DFT results

- monoclinic GaP4Sc3 (Cm, No. 8): DFT-PBEsol compression modulus 69 GPa
- La-123 (Ba2Cu3LaO7), +0.8% isotropic strain within the (001) plane: DFT-PBEsol longest O bond length in the first coordination shell 1.988 Å, strain perpendicular to the (001) plane -0.634 %
- monoclinic ordered Ta0.75Nb0.25N (Cm, No. 8): SCAN theoretical band gap E_g 0.0 eV
- hexagonal LiSbZn (P63mc, No. 186), under uniaxial strain of +2.4% in the [010] direction: DFT (LDA) strain energy E_s 2.586 meV per atom, stress along the uniaxial loading direction (positive for tension) 1.914 GPa
- cubic Ag6Cl8Hg (Fm-3m, No. 225): PET-OMat-S (machine-learned potential) compression modulus 35 GPa
- GaSc3N4 (P-6m2): DFT-PBE (remark: doubtful) ε_s 45
- In2SeS, sheet, +1% biaxial strain in its plane: HSE06@PBE (remark: doubtful) ionization energy 6.5 eV
- trigonal ordered InP0.5Sb0.5 (P3m1, No. 156): DFT (LDA) compression modulus 55 GPa
- CuPt-ordered InGaAs2 (R3m): DFT-PBE (remark: without LO-TO splitting) maximum zone-center phonon frequency (no LO-TO splitting) 239 cm⁻¹
- YLuSi2O7 (C2): DFT-PBEsol formation energy from the elements -3.3 eV per atom
- TlGaSSe (R3m): SevenNet-l3i5 (machine-learned potential) C11 44.43 GPa, C12 69.88 GPa, C13 26.98 GPa, C33 56.71 GPa, C44 13.61 GPa
- tetragonal DyNbS4 (I-4m2, No. 119), under an applied pressure of 1 GPa: DFT-PBEsol (remark: doubtful) electronic DOS in a window of about ±0.2 eV centered on the Fermi energy 1.131 states/eV per atom
- 4H-CSi, under uniaxial strain of -1.6% in the [0001] direction: PET-OMat-S (machine-learned potential) volume per atom 10 A^3/atom [measured: unstrained CSi (R3m): volume = 10.33 Å³/atom (diffraction)]
- spinel Ni3S4, under uniaxial strain of +1.5% in the [111] direction: DFT-r2SCAN theoretical band gap E_g 0.0 eV
- In2AlP2As (P3m1), +3% biaxial strain in the (0001) plane: DFT-PBE strain perpendicular to the (0001) plane -1.497 %
- trigonal C2NbSi (P3m1, No. 156): DFT-PBEsol (remark: without LO-TO splitting) maximum zone-center phonon frequency (no LO-TO splitting) 713 cm⁻¹